Simulation summary

cubic BP
functional: vdW-DF2
volume per atom: 12.6 Å³ per atom
measured: volume = 11.77 Å³/atom (diffraction)

hexagonal LiI, -1.5% (0001) biaxial strain
functional: PET-MAD-S 1.6 (machine-learned potential)
volume per atom: 32.2 Å³ per atom
measured: unstrained LiI (Fm-3m): volume = 27.00 Å³/atom (diffraction)

Sr2CaTi2O7 (I4mm), +2.25% biaxial strain in the (100) plane
functional: PBE
volume per atom: 13.3 Å³ per atom

ordered Sn0.25Si0.75O2 (No. 5)
functional: rigid-ion Morse (force field)
volume per atom: 14.8 Å³ per atom

NbWS2Se2 (No. 187), at a pressure of 2 GPa
functional: PBE+D3(BJ)
volume per atom: 18.5 Å³ per atom

K2Ag4Fe2O5 (No. 14)
functional: PBE+U
volume per atom: 18.3 Å³ per atom

In3Al3AsSb5 (No. 25)
functional: PBEsol
volume per atom: 30.6 Å³ per atom

BiFe2SbO6 (Cm), -1% biaxial strain in the (100) plane
functional: PBE
volume per atom: 14.2 Å³ per atom

C15b Laves phase MgCu4Sn, -2% axial strain in the [110] direction
functional: PET-OMat-S (machine-learned potential)
volume per atom: 14.6 Å³ per atom

HfNbN2 (P-6m2)
functional: PBEsol
volume per atom: 10.9 Å³ per atom

Sc4AlBN6 (No. 156)
functional: PBEsol
volume per atom: 12.3 Å³ per atom

hcp Li
functional: PBE
volume per atom: 20.3 Å³ per atom
measured: volume = 21.34 Å³/atom (78 K, diffraction)

SnSTe (No. 216)
functional: MACE-MPA-0 (machine-learned potential)
volume per atom: 29.4 Å³ per atom

Ta2W3Ge2Si8 (No. 42), +3% (001) biaxial strain
functional: MACE-MPA-0 (machine-learned potential)
volume per atom: 14.8 Å³ per atom

Pt7NiGe4Si4 (No. 6), +1% (001) biaxial strain
functional: SevenNet-l3i5 (machine-learned potential)
volume per atom: 15.9 Å³ per atom

ordered In0.5Al0.5As0.5P0.5 (No. 25)
functional: PBEsol
volume per atom: 24.0 Å³ per atom

TaCu (Pm-3m), started as CsCl type
functional: ADP (force field)
volume per atom: 16.0 Å³ per atom

Heusler LiAg2In
functional: rVV10
volume per atom: 18.6 Å³ per atom
measured: volume = 17.72 Å³/atom (diffraction)

RuB2 (No. 59), +2.4% (001) biaxial strain
functional: MACE-MPA-0 (machine-learned potential)
volume per atom: 9.2 Å³ per atom
measured: unstrained RuB2 (Pmmn): volume = 8.97 Å³/atom (diffraction)

Li8HfO6 (No. 148)
functional: PET-OMAD-S (machine-learned potential)
volume per atom: 8.7 Å³ per atom

Ag2FCl (No. 123)
functional: PET-MAD-S 1.6 (machine-learned potential)
volume per atom: 18.2 Å³ per atom

Ba2TiTaO6 (P4/mmm)
functional: PBEsol
volume per atom: 13.1 Å³ per atom

face-centered cubic Pd
functional: WC
volume per atom: 14.6 Å³ per atom
measured: volume = 14.75 Å³/atom (diffraction)

ordered Ga0.4Al0.6P0.6As0.4 (No. 160), +0.75% axial strain in the [0001] direction
functional: GFN1-xTB (tight binding)
volume per atom: 22.2 Å³ per atom

Sc2CuS4 (No. 139)
functional: SevenNet-0 (machine-learned potential)
volume per atom: 18.8 Å³ per atom

rock-salt GeS (No. 225)
functional: PW91
volume per atom: 20.1 Å³ per atom
measured: GeS (Pnma): volume = 20.48 Å³/atom (diffraction)

CdAl2S4 (No. 82)
functional: LDA
volume per atom: 21.4 Å³ per atom
measured: volume = 22.82 Å³/atom (diffraction)

ordered Ga0.25Sc0.75N (No. 187)
functional: PET-OMAD-S (machine-learned potential)
volume per atom: 12.6 Å³ per atom

PdCo2Ni (No. 25)
functional: vdW-DF-C09
volume per atom: 11.7 Å³ per atom

ordered Sr0.5Ca0.5TiO3 (No. 44)
functional: SevenNet-l3i5 (machine-learned potential)
volume per atom: 11.9 Å³ per atom

AlB3N2As2 (No. 160)
functional: PBEsol
volume per atom: 11.0 Å³ per atom

Al6PAs2Sb3 (No. 156), +1.5% (0001) biaxial strain
functional: PET-OMat-S (machine-learned potential)
volume per atom: 26.9 Å³ per atom